rock-salt TiN (Fm-3m)
functional: PBEsol
formation energy per atom: -1.96 eV/atom
observed: formation enthalpy -336 kJ/mol (NaCl type, 298 K)

LuNbO4 (P2/c)
functional: PBEsol
static k value: 18.1
observed: LuNbO4 (C2/c): static permittivity 17.4 (ceramic, microwave frequency (GHz))

WTe2, two-dimensional crystal, biaxial strain ε_∥ = -1%
functional: PBE
valence band maximum below the vacuum level: 4.61 eV

FeB-type HfSi, uniaxial strain ∥ [100]: -1%
functional: PBE
longest Hf bond length in the first coordination shell: 2.877 Å
average lateral strain: 0.295 %

Nb3Mo3PtAl (R3), uniaxial strain ∥ [0001]: -1%
functional: PET-OMAD-S (machine-learned potential)
E(ε) − E(0): 1.067 meV atom⁻¹
uniaxial stress (tension positive): -2.123 GPa

LiScO2 (P3m1), same cell size and shape as LiAlO2
functional: GW (G0W0 from PBE)
computed smallest direct gap: 5.625 eV

HfO2 (Pbca), under biaxial strain of +0.8% in the (001) plane
functional: PBE
computed smallest direct gap: 3.983 eV
observed: unstrained HfO2 (monoclinic, P21/c): smallest direct gap 5.61 eV (powder, 300 K, diffuse reflectance)

Ga2AlAs3 (P3m1), under biaxial strain of -2.25% in the (0001) plane
functional: PBEsol
out-of-plane strain ε_⊥ for the (0001) orientation: 1.128 %

fcc Nb
functional: LDA
average DOS within approximately ±0.2 eV of the Fermi level: 1.505 states/eV per atom
mean magnitude of the group velocity on the Fermi surface: 5.070 10⁵ m/s

AgIr3Ni2 (P3m1)
functional: r2SCAN
net magnetic moment μ: 0.31 Bohr magnetons per atom

Ti2Nb5 (C2/m), under biaxial strain of +2% in the (001) plane
functional: revPBE
average DOS within approximately ±0.2 eV of the Fermi level: 1.611 states/eV per atom

Na4AuBiS4 (C2/m), uniaxial strain ∥ [010]: -2.4%
functional: PBEsol
average DOS within approximately ±0.2 eV of the Fermi level: 0.428 states/eV per atom
E(ε) − E(0): 3.040 meV atom⁻¹
uniaxial stress (tension positive): -1.483 GPa

hexagonal Na3Sb (P63/mmc), under an applied pressure of 4 GPa
functional: PBE+D3(BJ)
mean atomic volume: 24.4 Å3/atom
observed: Na3Sb (P63/mmc) at ambient pressure: volume 29.48 Å³/atom (diffraction)

SrZn2Sb2 (P-3m1), under an applied pressure of 8 GPa
functional: PBEsol
computed band-gap energy: 0.00 eV
observed: SrZn2Sb2 (P-3m1) at ambient pressure: band gap 0.27 eV (polycrystal, thermal gap from the Seebeck maximum)

beta-Si3N4, -3% axial strain along [1-100] at fixed cross-section
functional: GFN1-xTB (tight binding)
remark: without LO-TO splitting
ω_max(Γ): 891 cm^-1
observed: unstrained Si3N4 (beta, P63/m): highest zone-centre phonon 1045 cm⁻¹ (ceramic, 300 K, micro-Raman)

InGaN2 (P-4m2), uniaxial strain ∥ [001]: +4.5%
functional: HSE06@PBE
computed band-gap energy: 1.19 eV
observed: In0.5Ga0.5N (alloy, wurtzite, P63mc): band gap 1.75 eV (film, 295 K, optical absorption)

MgCd (P3m1)
functional: PBE
a-axis length: 3.225 Å
cell parameter along the c axis: 14.86 Å
mass density: 5.091 g cm⁻³
mean NN distance: 3.072 Å
minimum distance from Mg to its nearest neighbors: 3.067 Å
longest Mg bond length in the first coordination shell: 3.225 Å

Al2SbAs (R3m), under biaxial strain of -2.4% in the (0001) plane
functional: PBEsol
E(ε) − E(0): 12.59 meV atom⁻¹
average in-plane stress (tensile positive): -3.350 GPa

beta-InGaO3, under biaxial strain of +1.6% in the (001) plane
functional: HSE06@PBE
computed smallest direct gap: 3.156 eV
observed: unstrained InGaO3 (β-Ga2O3 type, C2/m): band gap 3.3 eV (approximate)

CoCu2 (I4/mmm)
functional: revPBE
net magnetic moment μ: 0.55 Bohr magnetons per atom

Hf2SnO6 (P-3m1)
functional: HSE06@PBE
computed smallest direct gap: 4.822 eV

matlockite-type BaFCl, under biaxial strain of +0.8% in the (001) plane
functional: PBE
computed band-gap energy: 5.48 eV

KLaTi2O6 (P4/mmm)
functional: HSE06
computed band-gap energy: 3.41 eV

LaNiSi (I41md), under biaxial strain of -3% in the (001) plane
functional: MACE-MPA-0 (machine-learned potential)
E(ε) − E(0): 10.93 meV atom⁻¹
average in-plane stress (tensile positive): -2.779 GPa